Calculated properties

DFT-r2SCAN run on (110)-oriented Zn2GeSiSb4 surface (I-4, no. 82) finished: γ_surf = 0.60 J/m²
DFT-r2SCAN run on Nb-Ni compound Nb2Ni (I4/mcm, no. 140), (111) surface plane, nonmagnetic calculation finished: work function = 4.00 eV
r2SCAN+rVV10 run on Ta10Sb5As2I (Pm, no. 6) finished: crystallographic density Dx = 12.29 g/cm3, energy relative to the most stable decomposition products = 121 meV per atom, atomisation energy per atom = 6.05 eV per atom, total DOS at the Fermi energy = 0.36 per eV per atom
DFT-HSE06 run on Ti3O4(TeO3)2 (P-1, no. 2) finished: ε_inf = 5.19, lowest zone-centre optical mode frequency = 47 cm⁻¹, highest Γ-point phonon frequency including LO–TO splitting = 904 cm⁻¹
DFT-r2SCAN run on Ti3NbC3N (P4/mmm, no. 123) finished: net magnetization = 0.00 μ_B/atom
Meep, on r2SCAN with the gap of HSE06 run on CaTa2O6 (Pnma) finished: flat-lens zone efficiency at λ = 365 nm = 71 %
DFT-HSE06 run on Mg3N2 (Ia-3) finished: calculated minimum direct band gap = 2.75 eV [observed: band gap 2.8 eV]
DFT-r2SCAN run on sodium carbide NaC6 (R-3m, no. 166), spin-orbit: if heavy finished: Allen-Dynes logarithmic average frequency ωln (r2SCAN, any SOC correction included) = 74.1 meV, intrinsic London penetration depth from r²SCAN, with any correction for spin-orbit coupling = 47 nm, clean-limit coherence length (r2SCAN, with any SOC correction) = 28 nm, spread of the SC gap Δ(k) over the FS (r2SCAN, incl. any SOC correction) = 81 %, electron–phonon coupling constant times mean square phonon energy (r2SCAN, including any spin–orbit correction) = 8264 meV²